At the BEEF-vdW level, Sn-site Ga in K2SnHfSe4 (space group P2/m, No. 10) (1 in 4) (remark: doubtful: it includes the strain energy of another functional's geometry) shows a substitution energy of 0.37 eV.
At the HSE06+D3(BJ) level, delta-gallium(II) selenide shows a calculated widest gap near the Fermi level of 1.732 eV and a calculated gap between filled and empty levels of 1.732 eV. As measured, GaSe (P63mc) has a band gap of 2.3 eV (film, 3 layers, 77 K, scanning tunnelling spectroscopy).
At the r²SCAN level, Pt2ZnAu (space group C2/c, No. 15) shows a density of states within about 0.4 eV of the Fermi level of 0.445 states/eV per atom, a shear modulus (Hill average) of 31.67 GPa, a Young's modulus (Hill average) of 90.15 GPa, an energy of mixing from PtZn and PtAu in the Pmmn structure of -13.45 meV/atom, a Poisson's ratio (Hill average) of 0.424 and a longitudinal speed of sound in a polycrystal of 3.687 km/s.
At the r²SCAN level, Ir-site Ni in ZrIrRhIn (space group I-4m2, No. 119) (1 in 8) shows a density of states within about 0.4 eV of the Fermi level of 0.354 states/eV per atom.